| Compound | Symmetry | Case | Method | Remark | Result | experiment |
|---|---|---|---|---|---|---|
| HfNbZnIn | P4mm | - | PET-OMAD-S (machine-learned potential) | - | V/N 18.1 A^3/atom | - |
| tetragonal Ti$_2$PdIn | P4/mmm | - | WC | - | N(E) within ~0.2 eV of E$_F$ 1.068 states/eV per atom; avg. Fermi velocity v$_F$ 3.454 10⁵ m/s | - |
| orthorhombic PbSnSeTe | Amm2 | (010) plane strained biaxially by +2%, remaining dimensions unchanged | r2SCAN+rVV10 | - | strain energy 5.099 meV/atom; direction-averaged in-plane stress σ$_{ip}$ (positive for tension) 1.331 GPa | - |
| Sc2RuAgC | P4/mmm | - | DFT (PBEsol) | - | min. optical phonon freq. at Γ (imag. as negative) 87.18 cm⁻¹ | - |
| LiSnAs | R-3m | - | rev-vdW-DF2 | - | V/N 23.4 A^3/atom | - |
| monoclinic Ga$_3$AlN$_2$As$_2$ | Cm | - | DFT (r2SCAN) | - | mean As-site bond distance (CN = 4) 2.368 angstrom | - |
| hexagonal CeCuGe | P6$_3$/mmc | biaxial ε$_∥$ = -0.8%, (0001) plane | PET-OMat-S (machine-learned potential) | without LO-TO splitting | highest-frequency Γ mode without LO–TO splitting 232 cm⁻¹ | - |
| SrGeTe2 | R-3m | - | DFT (PBEsol) | - | electron effective mass 0.18 mₑ | - |
| Sn4SiGe3 | Pmm2 | +6.75% shear strain between [001] and [100] | r2SCAN+SOC | - | theoretical band gap 0.00 eV | - |
| lithium niobite (LiNbO$_2$) | - | biaxial ε$_∥$ = -2%, (10$\bar{1}$0) plane | DFT (PBEsol) | - | V/N 9.1 A^3/atom | unstrained LiNbO2 (P63/mmc): volume = 9.66 Å³/atom (diffraction) |
| rhombohedral Y$_2$CoNiSe$_6$ | R$\bar{3}$ | - | HISS+SOC | - | V/N 20.2 A^3/atom | - |
| hexagonal Cs$_3$AgTe | P6$_3$/m | - | SevenNet-0 (machine-learned potential) | - | V/N 50.4 A^3/atom | - |